First-principles data

PBE+D3 predicts that the (0001) surface of GaP (R-3m) (6.4 Å film) has a CBM depth below vacuum of 3.18 eV. In the lab, GaP (F-43m) shows an electron affinity of 4 eV (300 K). PBE+D3(BJ) predicts that a sheet of CdTeMoO6 (P-421m) (1 layer) has a CBM depth below vacuum of 4.80 eV. PBE+D3(BJ) predicts that a (10-10) slab of wurtzite CdTe (7.9 Å film) has a CBM depth below vacuum of 3.82 eV. Measurements on CdTe (zinc blende, F-43m) find an electron affinity of 4.28 eV (300 K). optB86b-vdW predicts that a 2D form of monoclinic ordered Hf0.5Zr0.5S2 (C2/m, no. 12) (2 layers) has a CBM depth below vacuum of 5.45 eV. GGA-PBE predicts that a 2D form of monoclinic ordered W0.5Mo0.5O3 (Pm, no. 6) (1 layer) (remark: doubtful) has a CBM depth below vacuum of 7.65 eV. GGA-PBE gives a sheet of ZrSSe a CBM depth below vacuum of 5.18 eV. GGA-PBEsol gives a 2D form of rhombohedral MoS2 (4 layers) (remark: doubtful) a CBM depth below vacuum of 4.30 eV. In the lab, MoS2 (P63/mmc) shows an electron affinity of 4 eV. DFT-LDA predicts that a (11-20)-cut slab of InBP2 (about 7 Å thick (on the ordered crystal's own axes), with As for the outermost P) has a CBM depth below vacuum of 4.56 eV. DFT-LDA predicts that a (010) slab of monoclinic Al2In2N3As (Cm, no. 8) (5.3 Å film) has a CBM depth below vacuum of 4.77 eV. PBE0@PBE gives a 2D form of α-GeSe (Pnma, no. 62) (2 layers) a CBM depth below vacuum of 3.01 eV. Measurements on GeSe (Pnma) find an electron affinity of 4.27 eV (ionisation energy less the band gap). DFT-LDA gives a (110) slab of zinc-blende AlP (F-43m, no. 216) (5.8 Å film) a CBM depth below vacuum of 5.32 eV. r2SCAN+rVV10 gives a 2D form of orthorhombic Sb2Se3 (Pnma, no. 62) (2 layers) a CBM depth below vacuum of 4.23 eV. As measured, Sb2Se3 (Pnma) has an electron affinity of 4.15 eV. r2SCAN+D3(BJ) gives a sheet of Sn3Se5S (R3) (2 layers) (remark: doubtful) a CBM depth below vacuum of 5.35 eV. HSE06+D3(BJ) predicts that a (0001) slab of hexagonal Gd2O3 (P-3m1, no. 164) (5.8 Å film) has a CBM depth below vacuum of 2.08 eV. Experimentally, Gd2O3 (Ia-3) has an electron affinity of 2.5 eV. LAK predicts that a (100) slab of orthorhombic ordered In0.5Ga0.5As (Pmn21, no. 31) (8.3 Å film) has a CBM depth below vacuum of 3.68 eV. r²SCAN gives a 2D form of GeAs a CBM depth below vacuum of 3.69 eV. GGA-PBEsol gives a (100) slab of orthorhombic CrLuO3 (5.5 Å film) (remark: not the ground state) a CBM depth below vacuum of 3.57 eV. r2SCAN+rVV10 gives a sheet of 3R-MoSSe (R3m) (2 layers) (remark: doubtful) a CBM depth below vacuum of 4.99 eV. PW91 gives the (110) surface of zinc-blende GaAs (F-43m) (14.1 Å film) a CBM depth below vacuum of 3.97 eV. Experiment gives it an electron affinity of 4.07 eV (single crystal, (110) face, photoelectric threshold minus gap). DFT-LDA gives a (11-20) slab of rhombohedral AlGa2In2As5 (R3m, no. 160) (6.2 Å film) a CBM depth below vacuum of 4.83 eV. r²SCAN gives a 2D form of monoclinic GaIn5Te3Se3 (Cm, no. 8) (2 layers) (remark: doubtful) a CBM depth below vacuum of 4.10 eV. HSE06@PBE gives a (100) slab of orthorhombic BaH2 (Pnma, no. 62) (13.3 Å film) a CBM depth below vacuum of 1.62 eV. r²SCAN gives a 2D form of monoclinic NbAlN2Br2 (Pm, no. 6) (1 layer) (remark: doubtful) a CBM depth below vacuum of 4.32 eV. r2SCAN+D3(BJ) gives a 2D form of rhombohedral GaInSeTe (R3m, no. 160) (1 layer) (remark: doubtful) a CBM depth below vacuum of 3.97 eV.